Simulation summary

HfZrN (Cmmm, no. 65), -1% axial strain in the [010] direction
functional: r2SCAN
a-axis length: 7.545 angstrom
lattice constant b: 7.590 angstrom
unit-cell edge length c: 3.283 angstrom
ρ_calc: 10.03 g/cm^3
mean nearest-neighbour distance: 2.239 angstrom
shortest N nearest-neighbour distance: 2.231 angstrom

Na2ZnHfO4 (C2/m, no. 12)
functional: PBEsol
electron effective mass m*: 0.36 m_e

Ba2SiVS6 (P-3m1, no. 164)
functional: PBE
magnetization M: 0.10 Bohr magnetons per atom

Y2AlN3 (P-3m1), at 10 GPa
functional: HSE06@PBE
computed minimum direct energy gap: 2.450 eV

CdPbSe2 (R-3m, no. 166)
functional: MACE-MPA-0 (machine-learned potential)
ΔEf: -0.53 eV per atom

In2PAs (P-4m2)
functional: LDA
remark: without LO-TO splitting
top zone-centre optical mode: 303 cm-1

Sb2I2F11 (C2, no. 5)
functional: rev-vdW-DF2
ΔEf: -1.96 eV per atom

PtCd2 (Fm-3m, no. 225)
functional: PBE
B0: 87 GPa

MgPb (P-6m2)
functional: LDA+SOC
DOS near EF (about ±0.2 eV): 0.465 states/eV per atom

TaNbCo4 (P-6m2, no. 187), biaxial ε∥ = +2.4%, (0001) plane
functional: PBEsol
DOS near EF (about ±0.4 eV): 1.390 states/eV per atom
spin polarisation near the Fermi level: -11.20 %
ΔE vs. the undeformed cell: 16.71 meV atom⁻¹
avg. in-plane stress (+ = tension): 9.823 GPa

Hf2Ta3V2C7 (R3m, no. 160)
functional: optB88-vdW
DOS near EF (about ±0.4 eV): 0.353 states/eV per atom

FeCoO4, sheet
functional: PBEsol
magnetization M: 0.50 Bohr magnetons per atom

cubic SnTe
functional: PET-OMat-S (machine-learned potential)
cell volume per atom: 32.8 Å³/atom
observed: volume 31.11 Å³/atom (diffraction)

Mo2SiGe3 (Pm)
functional: r2SCAN
computed band gap Eg: 0.00 eV

Ta2W2TiC5 (I4/mmm, no. 139)
functional: LAK
remark: doubtful: it includes the strain energy of another functional's geometry
ΔEf: -0.36 eV per atom

TaCuCoAl (P4mm, no. 99)
functional: PBEsol
elastic stiffness constant C33: 258.0 GPa
elastic stiffness constant C44: 131.2 GPa
directionally averaged bare plasma frequency: 4.573 eV
ħω_p,ab: 5.164 eV
bare c-axis plasma frequency ωp,c: 3.067 eV
direction-averaged ρλ: 11.67 10⁻¹⁶ Ω m²

Co2RuSi (Fm-3m, no. 225)
functional: PBE
ΔEf: -0.04 eV per atom

TaAg (Cmmm)
functional: PBEsol
DOS near EF (about ±0.2 eV): 0.684 states/eV per atom
⟨vF⟩: 5.589 10⁵ m/s

wurtzite CdS (P63mc), +3% biaxial strain in the (0001) plane
functional: CHGNet 0.3.0+D3(BJ) (machine-learned potential)
cell volume per atom: 25.7 Å³/atom
observed: unstrained CdS (P63mc): volume 25.12 Å³/atom (diffraction)

Ti2N2IBr (Pmm2, no. 25)
functional: SevenNet-0+D3(BJ) (machine-learned potential)
B0: 41 GPa

Al2AsSb (P-4m2, no. 115)
functional: r2SCAN
polycrystalline transverse sound velocity: 3.080 km/s
Debye characteristic temperature from elastic data: 343.5 K

Hf3SnS8, sheet
functional: r2SCAN
ΔEf: -1.44 eV per atom

Na2Li2Ta3NbO12 (R3, no. 146)
functional: SevenNet-0 (machine-learned potential)
cell volume per atom: 11.8 Å³/atom

SiGe (P63/mmc, no. 194)
functional: PBE
DOS near EF (about ±0.2 eV): 0.371 states/eV per atom
energy per atom referenced to the Cm structure: 334.9 meV atom⁻¹

CoRhAl2 (P4/mmm)
functional: PBE
magnetization M: 0.06 Bohr magnetons per atom

GeSi7C8 (P3m1, no. 156), -0.75% axial strain in the [0001] direction
functional: PBE
electron effective mass m*: 0.35 m_e

ZnGaPS (R3m, no. 160), ε_biax = -1.5% in the (0001) plane, all other strains zero
functional: HSE06@PBE
computed minimum direct energy gap: 2.864 eV

MnCo3PbGa3 (R3, no. 146), biaxial ε∥ = +2%, (0001) plane
functional: r²SCAN+rVV10
magnetization M: 0.69 Bohr magnetons per atom

Sn2NCl (P-4m2, no. 115)
functional: PET-OMat-S (machine-learned potential)
remark: without LO-TO splitting
top zone-centre optical mode: 401 cm-1

MgAl3 (Cmmm)
functional: PBEsol
DOS near EF (about ±0.2 eV): 0.376 states/eV per atom
isotropic shear modulus μ (Hill approximation): 34.62 GPa
E_VRH: 88.97 GPa
νH: 0.285
aggregate compressional wave velocity VP: 6.793 km/s
polycrystalline transverse sound velocity: 3.726 km/s

alpha-quartz SiO2, biaxial ε∥ = -1%, (0001) plane
functional: PBEsol
cell volume per atom: 12.7 Å³/atom
observed: unstrained SiO2 (P3221): volume 12.55 Å³/atom (diffraction)

MgMnOSe (Pm, no. 6), biaxial ε∥ = +1%, (010) plane
functional: PBE
distance from Mg to its farthest first-shell neighbor: 2.192 angstrom
strain component in the direction normal to (010): -0.692 %